{"formula": "NbTeBr3", "sg": "P2/c", "case": "neutral interstitial Cu (Cu_i), pure-element reservoirs, 40-atom supercell", "xc": "r2SCAN", "remark": "doubtful: it includes the strain energy of another functional's geometry", "E_form [eV]": 0.85}
{"formula": "α-SnO", "sg": "P4/nmm", "case": "Br incorporated on the O sublattice (BrO), 1 of 16 replaced", "xc": "HSE06", "near-Fermi-level density of states (DOS, window half-width ≈ 0.4 eV) [states/eV per atom]": 0.097}
{"formula": "MgLa2", "sg": "Cmcm", "case": "(001) surface, 11.4 Å film", "xc": "HSE12s", "remark": "doubtful: the cells may differ in a second way, such as a distortion that only some of them made, so their differences needn't come from the stated change", "near-Fermi-level density of states (DOS, window half-width ≈ 0.2 eV) [states/eV per atom]": 0.965}
{"formula": "(010) In4NP2As surface", "sg": "Cm", "case": "slab thickness = 8.0 Å", "xc": "HSE06", "theoretical VBM–CBM gap [eV]": 1.48}
{"formula": "Zn2In2S5", "sg": "R3m", "case": "2D sheet, N = 2 layers", "xc": "HSE06+D3(BJ)", "remark": "doubtful", "E_vac − EF [eV]": 3.28}
{"formula": "YRh2Bi2", "sg": "Pmmn", "case": "neutral Bi-site vacancy (VBi) (10-fold site), pure-element reservoirs, 30-atom supercell", "xc": "r2SCAN", "E_form [eV]": 1.10}
{"formula": "CoPd3Si4", "sg": "Pm", "case": "Ga incorporated on the Si sublattice (GaSi) (site 4 of 4), 1 of 16 replaced", "xc": "r2SCAN+rVV10+SOC", "remark": "doubtful: it includes the strain energy of another functional's geometry", "energy of substitution [eV]": -0.05}
{"formula": "antiferrodistortive SrTiO3", "case": "Br incorporated on the O sublattice (BrO) (6-fold site), 1 of 24 replaced", "xc": "HISS", "theoretical max. energy gap near EF [eV]": 3.768, "theoretical energy of the lowest unoccupied state relative to the highest occupied state [eV]": 0.000, "experiment": "SrTiO3 (perovskite, I4/mcm): band gap 3.25 eV (single crystal, 8 K, time-gated photoluminescence)"}
{"formula": "TaRhNi4", "sg": "F-43m", "case": "neutral antisite Ta on the Ni sublattice (TaNi), pure-element reservoirs, 24-atom supercell", "xc": "r2SCAN", "E_form [eV]": 0.29}
{"formula": "HfZrTiIn", "sg": "Pmmm", "xc": "optB88-vdW", "remark": "doubtful: it includes the strain energy of another functional's geometry", "ΔE_mix vs. P4/mmm HfTi2In and P4/mmm HfZr2In [meV atom⁻¹]": 9.925}
{"formula": "Mg4Rh2AuCu", "sg": "R-3m", "case": "neutral Mg-site vacancy (VMg) (8-fold site), supercell of 32 atoms", "xc": "r2SCAN+SOC", "near-Fermi-level density of states (DOS, window half-width ≈ 0.4 eV) [states/eV per atom]": 0.351}
{"formula": "NbBr2I2", "sg": "Immm", "case": "Cl substituting for Br, 1 in 12", "xc": "r2SCAN+D3(BJ)", "lattice parameter a [Å]": 7.616, "b [Å]": 8.551, "lattice parameter c [Å]": 10.04, "average distance from the dopant site to its nearest neighbor [Å]": 2.326, "lattice volume change on a per-atom basis [%]": -0.503}
{"formula": "Rh7Ni", "sg": "Fm-3m", "case": "neutral Rh vacancy (next to 2 Ni and 10 Rh), 32-atom cell", "xc": "r2SCAN", "near-Fermi-level density of states (DOS, window half-width ≈ 0.4 eV) [states/eV per atom]": 1.232, "spin polarization P close to the Fermi level [%]": -5.33, "maximum site-projected spin moment [Bohr magnetons]": 1.102}
{"formula": "Ba5SnGe2", "sg": "Fmmm", "case": "Cu incorporated on the Ge sublattice (CuGe), 1 of 8 replaced", "xc": "r2SCAN", "remark": "doubtful: two programs disagree under PBEsol", "net μ_spin per cell [Bohr magnetons]": 1.177}
{"formula": "Nb3WC4", "sg": "R-3m", "case": "(11-20) surface, 6.3 Å film", "xc": "PBEsol", "E_vac − EF [eV]": 4.19}
{"formula": "Zr4PdAu", "sg": "P4/mmm", "case": "(110) surface, 7.0 Å film", "xc": "PBEsol", "surface energy [J m-2]": 1.92}
{"formula": "(001) Hf2C surface", "sg": "Fd-3m", "case": "slab thickness = 13.8 Å", "xc": "r2SCAN", "near-Fermi-level density of states (DOS, window half-width ≈ 0.2 eV) [states/eV per atom]": 0.417}
{"formula": "CoPt2Ni3", "sg": "P-3m1", "xc": "SevenNet-0 (machine-learned potential)", "mean atomic volume [A^3/atom]": 12.7}
{"formula": "(110) Ba3Mg2Zn surface", "sg": "P4/mmm", "case": "slab thickness = 11.6 Å", "xc": "HSEsol", "remark": "doubtful: it includes the strain energy of another functional's geometry", "surface energy [J m-2]": 0.45}
{"formula": "Sc2S2BrI", "sg": "Pmm2", "case": "2D sheet, layer number N = 1", "xc": "TASK", "remark": "doubtful", "conduction band minimum below the vacuum level [eV]": 3.97}
{"formula": "La3MnGaS7", "sg": "P63", "xc": "B1WC", "remark": "not the ground state", "theoretical VBM–CBM gap [eV]": 2.50}
{"formula": "rock-salt TiC", "sg": "Fm-3m", "case": "Ce substituting for Ti, 1 in 16", "xc": "r2SCAN", "near-Fermi-level density of states (DOS, window half-width ≈ 0.4 eV) [states/eV per atom]": 0.169}
{"formula": "Ir", "xc": "PBEsol", "near-Fermi-level density of states (DOS, window half-width ≈ 0.4 eV) [states/eV per atom]": 0.901}
{"formula": "(100) H2MnOCl2 surface", "sg": "Pnma", "case": "slab thickness = 4.4 Å", "xc": "HSE06", "maximum site-projected spin moment [Bohr magnetons]": 4.415}
{"formula": "CaIrSn", "sg": "P-62m", "xc": "MACE-MPA-0 (machine-learned potential)", "lowest ω_opt(Γ) (< 0 if imaginary) [cm-1]": 51.88}
{"formula": "Ba2F2BrI", "sg": "P4mm", "case": "neutral F-site vacancy (VF), pure-element reservoirs, 24-atom supercell", "xc": "MS1", "remark": "doubtful: it includes the strain energy of another functional's geometry", "E_form [eV]": 6.19}
{"formula": "(10-10) Cu4Al surface", "sg": "P-3m1", "case": "slab thickness = 9.1 Å", "xc": "HSE06", "remark": "doubtful: it includes the strain energy of another functional's geometry", "surface energy [J m-2]": 1.17}
{"formula": "Cd3Zn2Se2Te3", "sg": "R3m", "case": "(11-20) surface, 6.5 Å film", "xc": "HISS", "theoretical VBM–CBM gap [eV]": 2.63}
{"formula": "(311) Pt surface", "case": "slab thickness = 3.5 Å", "xc": "r2SCAN+SOC", "remark": "doubtful: it includes the strain energy of another functional's geometry", "surface energy [J m-2]": 1.97, "experiment": "Pt (Fm-3m): mean surface energy 2.28 J/m² (polycrystal)"}
{"formula": "Ru2NiGeSi2", "sg": "P4/mmm", "case": "(110) surface, 6.3 Å film", "xc": "r2SCAN", "⟨dNN⟩ [Å]": 2.444, "vertical distance between the film's topmost and bottommost nuclei [Å]": 4.981, "shortest interatomic distance d_min [Å]": 2.357}
{"formula": "ZrSnS2Se2", "sg": "P-3m1", "case": "Al substituting for Sn, 1 in 4", "xc": "r2SCAN+D3(BJ)", "lattice parameter a [Å]": 3.698, "lattice parameter c [Å]": 11.73, "average of the 6 shortest interatomic distances from the doping site [Å]": 2.475, "lattice volume change on a per-atom basis [%]": -4.137}
{"formula": "SnGe", "sg": "P-4m2", "case": "Mn incorporated on the Sn sublattice (MnSn) (site 1 of 2), 1 of 16 replaced", "xc": "LDA", "energy of substitution [eV]": 1.80}